At the GGA-PBEsol level, Al<sub>2</sub>NiMo (Fm-3m, #225) shows a V/N of 13.4 Å³/atom. At the GGA-PBE level, Sn3GeO8 (Immm) shows a V/N of 11.9 Å³/atom. According to PET-OMat-S+D3(BJ) (machine-learned potential), c-BAs ((001) biaxial strain, ε = +3%) has a V/N of 14.2 Å³/atom. Experiment gives unstrained BAs (F-43m) a volume of 13.63 Å³/atom (diffraction). At the GGA-PBEsol level, CuAl2-type NiTa<sub>2</sub> shows a V/N of 15.2 Å³/atom. As measured, it has a volume of 15.55 Å³/atom (diffraction). At the GGA-PBEsol level, GaBaSiH (Cm, #8) shows a V/N of 19.9 Å³/atom. As measured, GaBaSiH (P3m1) has a volume of 21.11 Å³/atom (diffraction). At the r2SCAN meta-GGA level, Mo<sub>2</sub>Nb (I4/mmm, #139) shows a V/N of 16.4 Å³/atom. At the r2SCAN meta-GGA level, ordered Al<sub>0.5</sub>In<sub>0.5</sub>N (R-3m, #166) shows a V/N of 10.4 Å³/atom. According to PET-OMat-S (machine-learned potential), Al4PN3 (R3m) has a V/N of 12.6 Å³/atom. According to DFT-LDA, NaNbN2 (R-3m) has a V/N of 11.5 Å³/atom. According to PET-OMAD-S (machine-learned potential), L12 InAg<sub>3</sub> has a V/N of 17.8 Å³/atom. Measurements on InAg3 (Pm-3m) find a volume of 17.79 Å³/atom (diffraction). At the PBEsol+D3(BJ) level, CdBeSSe (P3m1, #156) shows a V/N of 19.8 Å³/atom. At the RPBE level, Ga<sub>2</sub>Al (Fm-3m, #225) shows a V/N of 20.9 Å³/atom. According to PBE+D3, HgZn<sub>2</sub>SeTe<sub>2</sub> (I-4m2, #119) has a V/N of 28.8 Å³/atom. According to GFN1-xTB (tight binding), Rh (Fm-3m) has a V/N of 14.2 Å³/atom. Experimentally, it has a volume of 13.75 Å³/atom (diffraction). According to GGA-PBE, A15 V<sub>3</sub>Sb (Pm-3n, #223) has a V/N of 15.0 Å³/atom. Experimentally, it has a volume of 15.07 Å³/atom (diffraction). At the PET-OMAD-S (machine-learned potential) level, Pb2MgS2Se (P-3m1) shows a V/N of 23.7 Å³/atom. According to r2SCAN meta-GGA, TiSiC<sub>2</sub> (P3m1, #156) (uniaxial strain ε = +1% along [1-100]) has a V/N of 11.7 Å³/atom. At the GGA-PBEsol level, HfY<sub>2</sub>B<sub>6</sub> (R-3m, #166) shows a V/N of 11.1 Å³/atom. According to r2SCAN meta-GGA, γ-AlTi (uniaxial strain ε = +2% along [110]) has a V/N of 16.2 Å³/atom. At the GGA-PBEsol level, TiInN2 (P4/mmm) shows a V/N of 11.1 Å³/atom. At the RPBE level, Ru<sub>2</sub>RhTa (P4/mmm, #123) shows a V/N of 15.0 Å³/atom. According to Vashishta (force field), low quartz (SiO<sub>2</sub>) ((0001) biaxial strain, ε = -1.5%) has a V/N of 12.3 Å³/atom. In experiments on unstrained SiO2 (P3221), the volume is 12.58 Å³/atom (298 K, diffraction). At the r2SCAN meta-GGA level, CaCu5-type Cu<sub>5</sub>Y shows a V/N of 14.5 Å³/atom. As measured, Cu5Y (P6/mmm) has a volume of 14.76 Å³/atom (diffraction). At the GGA-PBEsol level, YGaPb (F-43m) shows a V/N of 26.5 Å³/atom. According to GGA-PBE, HfNbSi2 (R-3m) has a V/N of 18.1 Å³/atom. At the GFN1-xTB (tight binding) level, InAl2P3 (Imm2) shows a V/N of 23.0 Å³/atom. At the PET-MAD-S 1.6 (machine-learned potential) level, RuO<sub>2</sub> (P4<sub>2</sub>/mnm, #136) ((001) biaxial strain, ε = +1.5%) shows a V/N of 10.6 Å³/atom. In the lab, unstrained RuO2 (P42/mnm) shows a volume of 10.45 Å³/atom (diffraction). At the GGA-PBE level, TaYO<sub>4</sub> (I4<sub>1</sub>/amd, #141) shows a V/N of 15.0 Å³/atom. Experiment gives TaYO4 (P2/c) a volume of 12.25 Å³/atom (diffraction). According to PET-MAD-S 1.6 (machine-learned potential), TiMo3 (P4/mmm) has a V/N of 15.8 Å³/atom. According to r2SCAN meta-GGA, RbO<sub>3</sub>Br (R3m, #160) ((0001) biaxial strain, ε = -0.5%) has a V/N of 17.8 Å³/atom. At the GGA-PBEsol level, Hf3ZrC4 (Pm-3m) shows a V/N of 12.3 Å³/atom. At the LAK level, alpha-CaF<sub>2</sub> (16 GPa) shows a V/N of 11.9 Å³/atom. When CaF2 (Fm-3m) at ambient pressure is measured, the volume is 13.59 Å³/atom (298 K, diffraction).